First-principles data

Q: What does PBE+D3(BJ) give for W2MoReSe8 (space group P3m1, trigonal)?
A: The unit-cell edge length a is 3.270 Å, the c-axis length is 25.39 Å, the mass density is 9.051 g/cc, the ⟨d_NN⟩ is 2.529 Å, the shortest Re–X distance (X in the first shell) is 2.521 Å and the maximum first-shell bond length around rhenium is 2.526 Å.

Q: What does RPBE give for CoAu2Cu (space group C2/m)?
A: The theoretical band gap E_g is 0.00 eV.

Task: estimate the PBE+U result for Ag2Cr3NbO8 (space group R-3m, rhombohedral).
Answer: unit-cell edge length a 6.271 Å and c-axis length 15.45 Å

Task: estimate the PET-OMAD-S (machine-learned potential) result for Sr3ZrHfTiO9 (space group Amm2, orthorhombic) (under biaxial strain of -1.5% in the (100) plane).
Answer: energy difference ΔE with respect to the unstrained lattice 6.732 meV/atom and mean biaxial stress (tension positive) -5.610 GPa

As measured, unstrained PbSnO3 (Fd-3m) has a band gap of 2.8 eV (powder, UV-vis diffuse reflectance).
Task: estimate the HSE06 result for lead metastannate (PbSnO3) (space group Pm-3m, cubic) (lattice parameters set to PbTiO3 values).
Answer: theoretical direct gap E_g,dir 4.092 eV

Task: estimate the MACE-MPA-0+D3(BJ) (machine-learned potential) result for In4TeSeS2 (space group P3m1, trigonal) (remark: without LO-TO splitting).
Answer: maximum zone-center phonon frequency (no LO-TO splitting) 264 1/cm

Experiment gives SnO2 (P42/mnm) at ambient pressure a Young's modulus of 263 GPa (298 K). Experiment gives SnO2 (rutile, P42/mnm) at ambient pressure a shear modulus of 101.67 GPa (298 K, Hill average from single-crystal constants, ultrasonic pulse).
Q: What does PBE+D3(BJ) give for rutile SnO2 (space group P42/mnm) (at 8 GPa) (remark: doubtful)?
A: The polycrystalline shear modulus in the Voigt-Reuss-Hill approximation is 64.66 GPa and the Hill-averaged Young's modulus is 176.8 GPa.

Q: What does r²SCAN give for Cr2Al4O9 (space group Pbam, orthorhombic)?
A: The theoretical E_CBM − E_VBM over the mesh k-points only (may exceed the true E_g, taken as 0 if below 0.1 eV) is 1.83 eV.

Q: What does rigid-ion Morse (force field) give for MgZn2O3 (space group Cmc21, orthorhombic) (uniaxial [010] strain of +1.6%)?
A: The energy difference ΔE with respect to the unstrained lattice is 0.890 meV/atom and the axial stress under uniaxial loading (tensile positive) is 1.546 GPa.

Q: What does PBEsol give for SnGe (space group F-43m)?
A: The bulk modulus K is 53 GPa.

Q: What does r²SCAN give for a 2D slab of ferrous telluride (FeTe) (remark: doubtful)?
A: The DOS near E_F (about ±0.2 eV) is 0.546 states/eV per atom and the spin polarization near the Fermi level is 41.50 %.

Task: estimate the PBEsol result for W2GeSi (space group P-6m2, hexagonal).
Answer: C13 196.9 GPa, C33 408.6 GPa, C44 206.0 GPa, VRH Poisson's ratio 0.278, isotropic aggregate V_P 5.431 km/s and S-wave velocity of the polycrystalline material 3.010 km/s

Task: estimate the PBEsol result for MnZnO2 (space group Cm).
Answer: formation enthalpy -1.40 eV/atom

Task: estimate the PET-MAD-S 1.6 (machine-learned potential) result for AuAgPb3 (space group C2, monoclinic) (uniaxial [001] strain of -3%).
Answer: atomic volume 26.6 Å³ per atom

Experimentally, KCl (Fm-3m) has a volume of 30.94 Å³/atom (diffraction).
Task: estimate the LDA result for muriate of potash (KCl).
Answer: atomic volume 28.0 Å³ per atom

Task: estimate the SevenNet-0 (machine-learned potential) result for Ca2Ga2O5 (space group Ima2, orthorhombic).
Answer: atomic volume 12.5 Å³ per atom

Q: What does PET-OMat-S (machine-learned potential) give for V2WCrN2 (space group P4mm)?
A: The C44 is 101.8 GPa, the VRH Poisson's ratio is 0.300, the isotropic aggregate V_P is 6.861 km/s, the S-wave velocity of the polycrystalline material is 3.669 km/s and the Debye temperature from elastic constants is 556.6 K.

Q: What does r²SCAN+rVV10 give for a sheet of GeTiO3?
A: The harmonic mean of the directional hole effective masses is 1.254 m₀ and the mean 2D Young's modulus is 126.1 N/m.

Task: estimate the LDA result for Mg3Cd4HgTe8 (space group Pm).
Answer: harmonic mean of the directional hole effective masses 0.208 m₀

Task: estimate the PET-OMAD-S (machine-learned potential) result for SnCO4 (space group I-4, tetragonal) (under biaxial strain of +2.4% in the (001) plane).
Answer: energy difference ΔE with respect to the unstrained lattice 1.998 meV/atom and mean biaxial stress (tension positive) 1.073 GPa

As measured, YTaO4 (P2/c) at ambient pressure has a volume of 12.22 Å³/atom (diffraction).
Q: What does revTPSS give for yttrium orthotantalate (YTaO4) (space group P-4m2, tetragonal) (at 6 GPa)?
A: The atomic volume is 11.1 Å³ per atom.

Q: What does SevenNet-0+D3(BJ) (machine-learned potential) give for Pb2HfTiO6 (space group Pmm2) (-0.5% biaxial strain in the (100) plane)?
A: The atomic volume is 13.5 Å³ per atom.

Q: What does AM05 give for titanium(III) phosphide (TiP) (space group P-6m2, hexagonal)?
A: The net magnetic moment μ is 0.31 μB per atom.

Q: What does PBE+D3(BJ) give for MoVS4 (space group P-6m2, hexagonal) (+1.5% (0001) biaxial strain, out-of-plane dimension fixed)?
A: The DOS near E_F (about ±0.2 eV) is 0.290 states/eV per atom, the spin polarization near the Fermi level is -47.55 % and the maximum site-projected spin moment is 0.719 Bohr magnetons.

Q: What does r²SCAN give for B2 RuTa?
A: The DOS near E_F (about ±0.2 eV) is 1.518 states/eV per atom and the average Fermi velocity is 3.471 10⁵ m/s.

When unstrained ZnTe (zinc blende, F-43m) is measured, the highest zone-centre phonon is 177 cm⁻¹ (single crystal, 300 K, off-resonance Raman).
Q: What does bond-order (force field) give for zinc telluride (ZnTe) (space group P6422, hexagonal) (under biaxial strain of +0.75% in the (0001) plane) (remark: doubtful: it relaxed to a cell whose proportions differ from the given one's by over 8%; without LO-TO splitting)?
A: The maximum zone-center phonon frequency (no LO-TO splitting) is 251 1/cm.

Task: estimate the PBE+D3 result for sodium bismuth disulfide (NaBiS2) (space group R-3m, rhombohedral).
Answer: one-third of the trace of the high-frequency dielectric tensor 8.347

Task: estimate the EAM (force field) result for Mo2PtAg (space group Pmm2, orthorhombic).
Answer: wavenumber of the lowest-lying optical phonon at the Brillouin zone centre (negative if imaginary) 52.77 1/cm

Q: What does r²SCAN+rVV10 give for Pb2TiNbO6 (space group P4/mmm)?
A: The theoretical band gap E_g is 0.00 eV.

Q: What does PBE+D3(BJ) give for ZrPtS4 (space group P2/m, monoclinic)?
A: The atomic volume is 19.7 Å³ per atom.

Task: estimate the LDA result for AgSn (space group P3m1) (remark: doubtful).
Answer: DOS near E_F (about ±0.2 eV) 0.412 states/eV per atom and average Fermi velocity 9.186 10⁵ m/s

Task: estimate the PBE+D3 result for 4H-carborundum (remark: doubtful: it includes the strain energy of another functional's geometry).
Answer: total energy with respect to the R3m structure -0.68 meV/atom